Simulation summary

1. hexagonal CoNi<sub>3</sub> (P-6m2, No. 187), (0001) plane strained biaxially by +0.5%: DFT (LDA) mean atomic volume 10.1 Å³/atom
2. PdAuBi2 (P-3m1), at 2 GPa: DFT (r2SCAN) mean atomic volume 23.7 Å³/atom
3. rhombohedral PtCo<sub>2</sub>Ni<sub>2</sub>Si<sub>10</sub> (R3m, No. 160), P = 3 GPa: DFT (PBEsol) mean atomic volume 13.1 Å³/atom
4. kesterite CZSiS: DFT (r2SCAN) mean atomic volume 17.9 Å³/atom [observed: Cu2ZnSiS4 (Pmn21): volume = 18.26 Å³/atom (296 K, diffraction)]
5. monoclinic Rh<sub>6</sub>SnPb (C2/m, No. 12), Cmmm-ordered: DFT (PBEsol) mean atomic volume 15.2 Å³/atom
6. trigonal tantalum heminitride (Ta<sub>2</sub>N) (P-31m, No. 162), (0001) plane strained biaxially by +0.75%: hybrid DFT (HSE06) mean atomic volume 13.3 Å³/atom
7. triclinic C<sub>3</sub>H<sub>6</sub>N<sub>8</sub> (P-1, No. 2), P = 3 GPa: rVV10 mean atomic volume 7.7 Å³/atom [observed: C3H6N8 (P-1) at ambient pressure: volume = 8.57 Å³/atom (150 K, diffraction)]
8. trigonal InGa<sub>3</sub>Tl<sub>4</sub>Se<sub>8</sub> (P3m1, No. 156), (0001) plane strained biaxially by -0.5%: r2SCAN+D3(BJ) mean atomic volume 27.9 Å³/atom
9. rhombohedral calcium fluorotitanate (CaTiF<sub>6</sub>) (R-3m, No. 166): PET-MAD-S 1.6 (machine-learned potential) mean atomic volume 12.0 Å³/atom
10. rhombohedral AgNCO (R3m, No. 160): hybrid DFT (HSE06) mean atomic volume 16.1 Å³/atom
11. trigonal Mg<sub>4</sub>Hg<sub>2</sub>S<sub>5</sub>Se (P3m1, No. 156): DFT (PBEsol) mean atomic volume 24.0 Å³/atom
12. C5H4N2Se2 (P21/m): r2SCAN+D3(BJ)-ATM mean atomic volume 11.9 Å³/atom
13. tetragonal Ir<sub>3</sub>Co<sub>4</sub>Rh (P4mm, No. 99), P = 3 GPa: DFT (PBEsol) mean atomic volume 12.1 Å³/atom
14. AgCuZn4 (C2/m), -3% biaxial strain in the (100) plane: hybrid DFT (HSE06) (remark: doubtful: it relaxed to a cell whose proportions differ from the given one's by over 8%) mean atomic volume 14.4 Å³/atom
15. orthorhombic In<sub>2</sub>B<sub>2</sub>NAs<sub>3</sub> (Amm2, No. 38), P = 3 GPa: HSEsol mean atomic volume 16.4 Å³/atom
16. monoclinic Cr<sub>2</sub>Fe<sub>3</sub>Co<sub>2</sub> (Cm, No. 8): DFT (PBEsol) mean atomic volume 10.7 Å³/atom